First-principles data

With SevenNet-0 (machine-learned potential), we obtain for Bi₃AlO₆ (Imm2) a ΔEf of -1.57 eV/atom. With MACE-MPA-0 (machine-learned potential), we obtain for MgCdZn₂O₄ (P3m1) (P3m1 order with 10% unlike pairs) a ΔEf of -1.73 eV/atom. Calculations on Cu₆NiO₄ (P2₁2₁2) with PBE+U yield a ΔEf of -0.60 eV/atom. With DFT (LDA), we obtain for FeNiB2 (Amm2) a ΔEf of -0.43 eV/atom. Calculations on PZT 50/50 (Pb₂ZrTiO₆) (P4/mmm) with DFT-PBEsol yield a ΔEf of -2.41 eV/atom. With SevenNet-0 (machine-learned potential), we obtain for CrNbSe₄ (P6̄m2) (remark: doubtful: it includes the strain energy of another functional's geometry) a ΔEf of -0.62 eV/atom. Calculations on Sb₄Ga₂PNAs₄ (C222) with DFT-PBE yield a ΔEf of 0.27 eV/atom. With SevenNet-0 (machine-learned potential), we obtain for TlAuBi2 (P4/mmm) (remark: doubtful: it relaxed to a cell whose proportions differ from the given one's by over 8%) a ΔEf of 0.09 eV/atom. Calculations on SbGaNAs (P3m1) with DFT-r2SCAN (remark: doubtful: it includes the strain energy of another functional's geometry) yield a ΔEf of 0.26 eV/atom. With DFT-PBE, we obtain for Ta₃WC₂N₂ (Cm) a ΔEf of -0.66 eV/atom. With PET-MAD-S 1.6 (machine-learned potential), we obtain for Zn₅Se₂Te₃ (R3m) a ΔEf of -0.68 eV/atom. Calculations on tungsten trisulfide (WS₃) (P4/ncc) with DFT-PBEsol yield a ΔEf of -0.35 eV/atom. With DFT-PBEsol, we obtain for Ag₄Bi₄Se₇S (R3m) a ΔEf of -0.26 eV/atom. Calculations on Sr₂ZrRuO₆ (P4/mmm) (started as P4/mmm) with MACE-MPA-0 (machine-learned potential) yield a ΔEf of -2.62 eV/atom. Calculations on a free-standing 2D crystal of WSeTe with DFT (LDA) (remark: doubtful: it includes the strain energy of another functional's geometry) yield a ΔEf of -0.19 eV/atom. Experimentally, In2O3 (Ia-3) has a formation enthalpy of -930.9 kJ/mol, or -1.93 eV/atom (298 K). With DFT-PBE, we obtain for indium oxide (In₂O₃) (Pnma) a ΔEf of -1.36 eV/atom. With MACE-MPA-0 (machine-learned potential), we obtain for HfSi₃C₂Ge₂ (Cm) a ΔEf of 0.04 eV/atom. With DFT-PBE, we obtain for Nd3NiGaSe7 (P63) a ΔEf of -1.60 eV/atom. In experiments on MnAs (P63/mmc), the formation enthalpy is -13.7 kcal/mol, or -0.297 eV/atom (298 K). Calculations on manganese arsenide (MnAs) (Fm3̄m) with DFT-PBEsol yield a ΔEf of 0.00 eV/atom. With PET-OMat-S (machine-learned potential), we obtain for CaLi₉Co₂ (P6/mmm) a ΔEf of 0.22 eV/atom. Calculations on NiMo (P4/mmm) with SCAN (remark: doubtful: it includes the strain energy of another functional's geometry) yield a ΔEf of 0.06 eV/atom. Calculations on Co2Ni (Cm) with PET-OMat-S (machine-learned potential) yield a ΔEf of -0.01 eV/atom. With PBE+U, we obtain for Ag₄FeSbO₆ (C2/c) a ΔEf of -1.08 eV/atom. With PET-MAD-S 1.6 (machine-learned potential), we obtain for ScB₃N₄ (Cm) a ΔEf of -1.11 eV/atom. With DFT-PBEsol, we obtain for HfZrN2 (P-6m2) a ΔEf of -1.93 eV/atom. Calculations on Hf₂NbCN₂ (I4mm) with SCAN (remark: doubtful: it includes the strain energy of another functional's geometry) yield a ΔEf of -1.43 eV/atom. Calculations on ZnPdAl2 (Fm-3m) with PET-OMAD-S (machine-learned potential) yield a ΔEf of -0.35 eV/atom. Calculations on CeOTe (F-43m) with MACE-MPA-0 (machine-learned potential) yield a ΔEf of -1.37 eV/atom. With DFT-PBEsol, we obtain for VTiSi (F-43m) a ΔEf of 0.45 eV/atom. In experiments on ZrO2 (P21/c), the formation enthalpy is -1101 kJ/mol, or -3.802 eV per atom (at 298.15 K). With rSCAN, we obtain for rutile-type ZrO2 (P42/mnm) (remark: doubtful: it includes the strain energy of another functional's geometry) a ΔEf of -3.75 eV/atom. Calculations on SrAl₂ZrO₆ (P4/mmm) with SCAN (remark: doubtful: it includes the strain energy of another functional's geometry) yield a ΔEf of -3.33 eV/atom. With DFT (LDA), we obtain for Si₃Ge₂Sn (P3m1) a ΔEf of 0.09 eV/atom.